C12H16Br2N2Na2O7S2 (C2): theory against experiment

Volume. Measurements give 11.92 Å³/atom (293 K, diffraction). Calculations give 10.96 Å³/atom with r²SCAN+rVV10.